DFT results

Within HSE06@PBE, zinc-blende GaSb (space group F-43m, cubic) (uniaxial strain ε = -2.4% along [001]) is found to have a calculated direct gap E_g,dir of 0.898 eV. As measured, unstrained GaSb (F-43m) has a band gap of 0.67 eV. Within DFT-r2SCAN, KLaTi2O6 (space group Pmm2) (remark: doubtful) is found to have a formation energy from the elements of -3.35 eV atom⁻¹. Within DFT-r2SCAN, Al2TaNbO8 (space group P2) is found to have a formation energy from the elements of -3.19 eV atom⁻¹. Within DFT-PBE, TaTiB2 (space group R-3m) is found to have a V/N of 11.9 Å^3/atom. GaB2As3 (space group Imm2) (-0.5% biaxial strain in the (001) plane) was studied in DFT-PBE, where its CBM effective mass equals 0.32 mₑ. Br6Cs2PbZn (space group Pmm2, orthorhombic) (external pressure of 2 GPa) was studied in BLYP+D3, where its calculated direct gap E_g,dir equals 2.062 eV. HgSeSnTe (space group Pm, monoclinic) (-0.8% equibiaxial strain in (100)) was studied in rVV10, where its strain energy equals 0.578 meV per atom and its mean biaxial stress (tension positive) equals -0.367 GPa. Within vdW-DF-C09, Mg2Ni (space group I4/mcm) is found to have a calculated electronic band gap of 0.00 eV. Within DFT-PBEsol, BrCsI2Sn perovskite (space group P4/mmm, tetragonal) is found to have a G_H of 8.88 GPa, a polycrystalline Young's modulus (Hill) of 23.13 GPa, a C11 of 46.35 GPa, a C12 of 4.21 GPa, a C13 of 6.14 GPa and a C33 of 49.66 GPa. GeO4Si (space group C2, monoclinic) (-0.8% equibiaxial strain in (001)) was studied in DFT (LDA), where its largest Si–ligand distance in the first coordination shell equals 1.628 Å and its ε_⊥ (normal to the (001) plane) equals 0.257 %. CdPbTe2 (space group P3m1, trigonal) (at the lattice parameters of CdHgTe2) was studied in DFT-PBE (remark: doubtful: the gap is so narrow that the bands may be crossed or inverted), where its calculated electronic band gap equals 0.09 eV. Within GFN1-xTB (tight binding), AlAs3In3N (space group P3m1, trigonal) is found to have a V/N of 22.7 Å^3/atom. stannite Cu2HgSiTe4 (uniaxial strain ε = +1.5% along [110]) was studied in DFT-r2SCAN, where its strain energy equals 1.183 meV per atom and its tension-positive uniaxial stress equals 0.911 GPa. S2Se2TiZr (space group P-3m1, trigonal) was studied in PBE+D3(BJ), where its formation energy from the elements equals -1.33 eV atom⁻¹. LaLuY2O6 (space group I-42m) was studied in SevenNet-l3i5 (machine-learned potential), where its V/N equals 15.0 Å^3/atom. BaTiCO (space group P3m1) was studied in DFT-PBEsol, where its V/N equals 18.3 Å^3/atom.